compound, space group, system, theory, volume per atom [A^3/atom], experimental value
MgZnTh2N4, Pmm2, -, MACE-MPA-0 (machine-learned potential), 16, -
LuScTi4Co6, "I4/mmm, No. 139", -, MACE-MPA-0 (machine-learned potential), 14, -
Au4Cd2Sn3BiSb2, I-42m, -, MACE-MPA-0 (machine-learned potential), 26, -
ordered Cd0.4Hg0.4Zn0.2S, "R3m, No. 160", -0.75% biaxial strain in the (0001) plane, PBEsol, 24, -
Y3Pd2Al, "P4/mmm, No. 123", -, HSE06, 22, -
Mn3PtAs, "P-4m2, No. 115", -, HSE06, 21, -
In2ZnGeN4, "Pm, No. 6", -, MACE-MPA-0 (machine-learned potential), 14, -
cubic ReO3, -, +1.5% uniaxial strain along [111], PBEsol, 13, unstrained ReO3 (Pm-3m): volume = 13.02 Å³/atom (diffraction)
HfZn3, Pm-3m, -, HSE06, 17, -
Cd5ZnS2Te4, "P3m1, No. 156", -, PET-OMAD-S (machine-learned potential), 30, -
Ba2CuNiO4, C2/m, -3% biaxial strain in the (001) plane, r2SCAN+rVV10, 15, -
HfPbGe2O8, "Pmmm, No. 47", -, r2SCAN+rVV10, 11, -
ordered HfTa1.5Nb0.5C3, "P-3m1, No. 164", -, MS1, 11, -
Au2AgZn, "P4/mmm, No. 123", -, BLYP, 18, -
TiPd2Zn3, "P4mm, No. 99", -, PBEsol, 14, -
Ga2Se2S, "Cm, No. 8", -, vdW-DF3-opt1, 22, -